First-principles data

DSH run on CdF₄H₂ (C2/m, No. 12), 7.5 GPa finished: theoretical direct band gap = 10.72 eV
r2SCAN meta-GGA run on HfO₈Zr₃ (Pmm2, No. 25) finished: theoretical direct band gap = 4.787 eV
HSE06+D3(BJ) run on Se₃Te₂ (Cc, No. 9), under biaxial strain of +1.2% in the (001) plane finished: theoretical direct band gap = 1.675 eV [experiment: Te0.4Se0.6 (alloy, P3121): band gap 1.25 eV (film, transmittance and reflectance)]
evGW@r2SCAN run on BiCd₂O₆Sb (R3̄, No. 148), using the Zn₂BiSbO₆ cell parameters finished: theoretical direct band gap = 3.962 eV, median of the energy distribution of optical transitions = 9.346 eV